formula  space group  theory  result  expt.
cubic SnZrBa2O6  Fm-3m  HSE06  calculated direct band gap 5.90 eV  BaZr0.5Sn0.5O3 (alloy, Pm-3m): band gap = 4.2 eV (UV-vis diffuse reflectance at room temperature)
tetragonal HfKO2F  P4/mmm  r²SCAN+rVV10  formation enthalpy -3.39 eV per atom  -
monoclinic cobalt(III) fluoride  C2/c  r²SCAN+U fit to orders, Monte Carlo  Néel point from a spin-model fit to magnetic orders 370 K  CoF3 (rhombohedral): Néel temperature = 460 K (G-type)
orthorhombic InAuLa  Pnma  r2SCAN  bulk modulus B 75 GPa  -
NbIBr3  Immm  r²SCAN+rVV10  formation enthalpy -0.94 eV per atom  -
wurtzite CdS  P63mc  PBE  total magnetic moment per atom 0.00 μB per atom  -
orthorhombic AlNaCs2As2  Ibam  PBE  V/N 32.5 Å3/atom  -
monoclinic sodium triborate  P21/c  r²SCAN+rVV10  V/N 9.7 Å3/atom  -
Rh2IrPt  P-6m2  r2SCAN  mass density 17.26 g/cm3; energy relative to competing phases 26 meV per atom; crystal binding energy relative to isolated atoms 5.92 eV per atom; D(EF) 1.35 per eV per atom  -
CsCuFe2S4  C2  r2SCAN  total magnetic moment per atom 0.00 μB per atom  -
KTeO3  Fm-3m  HSE06  calculated band gap Eg 0.54 eV  -
NaSrFe2O6  P4/mmm  r²SCAN+U  total magnetic moment per atom 0.82 μB per atom  -